Calculated properties

CaLaZn (space group I4mm) / SevenNet-l3i5 (machine-learned potential) / compression modulus: 22 GPa
In6NP2As3 (space group P3m1), under biaxial strain of -1% in the (0001) plane / DFT (r2SCAN) / strain energy: 2.132 meV atom⁻¹ / mean biaxial stress (tension positive): -1.367 GPa
Ba2RuTaO6 (space group Fm-3m) / DFT (r2SCAN) / total magnetic moment per atom: 0.1 μ_B/atom
KIF2 (space group P6_3/mmc) / HLE17 / calculated direct gap E_g,dir: 2.604 eV
BaYAu2 (space group P4/mmm), lattice fixed to that of BaCaAu2 / DFT (r2SCAN) / average nearest-neighbor distance: 3.135 Å / ⟨d_NN⟩ (Y site, 8-fold coordination): 3.082 Å
AlBNP (space group P3m1), under uniaxial strain of -3% in the [1-100] direction / DD-PBE0 / calculated bandgap: 1.7 eV
Al5Si (space group Cmmm) / r2SCAN+D3(BJ) / formation energy: 0.1 eV/atom
Hf3Si5C8 (space group P3m1) / DFT (r2SCAN) / calculated direct gap E_g,dir: 0.922 eV
PbHg4Se4Te (space group I-4m2) / DFT (r2SCAN) / formation energy: -0.3 eV/atom
InSn (space group P-1) / DFT (LDA) / calculated bandgap: 0.0 eV; vs expt.: InSn (phase not stated): band gap 0 eV (a metal, no gap)
KErS2 (space group R-3m) / WC (remark: not the ground state) / largest atomic spin magnetic moment: 2.715 μ_B
Al2AsSb (space group R3m), under uniaxial strain of +2% in the [0001] direction / hybrid DFT (HSE06) / calculated direct gap E_g,dir: 1.066 eV
Al6PSb5 (space group P3m1) / sX-LDA / calculated direct gap E_g,dir: 0.368 eV
Nb2WO8 (space group Cm) / DFT (r2SCAN) / formation energy: -2.7 eV/atom
MnAl5 (space group P-62m) / vdW-DF3-opt1 / Voigt–Reuss–Hill shear modulus: 62.20 GPa / modulus of elasticity (Hill average): 158.6 GPa / elastic stiffness constant C11: 210.5 GPa / elastic stiffness constant C12: 94.18 GPa / elastic stiffness constant C13: 57.88 GPa / elastic stiffness constant C33: 215.6 GPa
brownmillerite-type Sr2In2O5, under biaxial strain of -2.4% in the (100) plane / DFT (PBEsol) (remark: doubtful) / static dielectric constant ε_0: 14
BaMgF4 (space group Cmcm) / DFT (r2SCAN) / volume: 14 Å3/atom; vs expt.: BaMgF4 (Cmc21): volume 14.47 Å³/atom (150 K, diffraction)
Sr4As2HBr (space group R-3m) / optB88-vdW (remark: doubtful: it includes the strain energy of another functional's geometry) / formation energy: -1.4 eV/atom
Ca3Bi2 (space group P-3m1) / DFT (r2SCAN) (remark: doubtful: it relaxed to a cell whose proportions differ from the given one's by over 8%) / formation energy: -1.0 eV/atom; vs expt.: formation enthalpy -448 kJ/mol (La2O3 type (D5_2), 298 K)
CrSb2 (space group I4/mcm) / hybrid DFT (HSE06) / N(E) within ~0.4 eV of E_F: 0.477 states/eV per atom / spin polarisation near the Fermi level: 12.63 % / largest atomic spin magnetic moment: 3.942 μ_B; vs expt.: CrSb2 (marcasite/loellingite type, Pnnm): ordered moment 1.94 μB (for Cr, 4 K, neutron diffraction)
Ge3SiO8 (space group Pmmm) / DFT (PBEsol) / calculated bandgap: 2.2 eV
Ba3SrHf2SeS7 (space group P1) / hybrid DFT (HSE06) (remark: doubtful: it includes the strain energy of another functional's geometry) / energy of mixing ΔE_mix (reference states: Ba3SrHf2S8 and Ba3SrHf2Se8, both in space group C2): 7.676 meV atom⁻¹
CaPd2Sn (space group R-3m) / hybrid DFT (HSE06) / formation energy: -0.9 eV/atom
Y2MoO6 (space group I-42m), on the lattice of Lu2MoO6 / DFT (PBEsol) / calculated direct gap E_g,dir: 3.778 eV
ZnSiPAs (space group Cc) / DFT (r2SCAN) / average nearest-neighbor distance around As (CN = 4): 2.403 Å
KPbTlBr6 (space group P312) / DFT (r2SCAN) / formation energy: -1.2 eV/atom
VRuCo2 (space group P4/mmm) / DFT (PBEsol) / N(E) within ~0.4 eV of E_F: 1.021 states/eV per atom / maximum zone-centre phonon frequency ω_max of the modelled cell: 307.5 cm⁻¹
Sc2HfInC (space group P4/mmm), under uniaxial strain of +1% in the [110] direction / DFT (r2SCAN) / mean lateral strain ε_lat: -0.174 %
Cs2NbF4 (space group I4/mmm) / DFT (PBEsol) / formation energy: -2.3 eV/atom
Cu2TlAlS4 (space group I-42m) / hybrid DFT (HSE06) / volume: 20 Å3/atom
Ag7Sn (space group Fm-3m) / rVV10 / volume: 19 Å3/atom
AuHS (space group Aem2) / evGW0@r2SCAN (remark: doubtful: the step to a band edge, which was taken from another method's bands, may not hold here) / calculated bandgap: 2.8 eV